## Cr10ReW in P-1, no. 2, (001)-plane biaxial strain: +3%, cell clamped out of plane
HSEsol results
DOS within ~0.4 eV of E_F: 0.503 states/eV per atom
strain energy: 46.10 meV atom⁻¹
mean in-plane normal stress in the tension-positive convention: 19.73 GPa

## AgCr4Te8Zn in F-43m, no. 216
PET-OMat-S (machine-learned potential) results
remark: without LO-TO splitting
highest optical phonon frequency at Γ: 241 1/cm

## CuSr in P63/mmc, no. 194
WC results
enthalpy of formation: -0.06 eV/atom

## LaPdO4 in P-1
PET-OMat-S (machine-learned potential) results
G_H: 31.70 GPa
isotropic Young's modulus in the Voigt–Reuss–Hill (VRH) scheme: 84.86 GPa
ν (Hill average): 0.339
isotropic aggregate V_P: 4.663 km s⁻¹
aggregate shear-wave velocity V_S: 2.303 km s⁻¹
Debye temperature (elastic): 316.9 K

## delafossite copper indium oxide in R-3m, no. 166, +3% shear deformation between [1-100] and [11-20]
HISS results
remark: doubtful: the k-points may have missed a band edge, or a crossing of bands
theoretical band gap E_g: 2.66 eV

## AlIrMgTi in F-43m, no. 216
PBEsol results
bulk elastic modulus: 160 GPa

## Cr4AgZnSe8 in F-43m
HSE06 results
theoretical band gap E_g: 0.00 eV

## C34H42N6NiS4 in P-1, no. 2, under 1.5 GPa pressure
rVV10 results
remark: doubtful: the cell isn't fully relaxed
mean atomic volume: 9.0 A^3/atom
experimental value: C34H42N6NiS4 (P-1) at ambient pressure: volume = 10.96 Å³/atom (296 K, diffraction)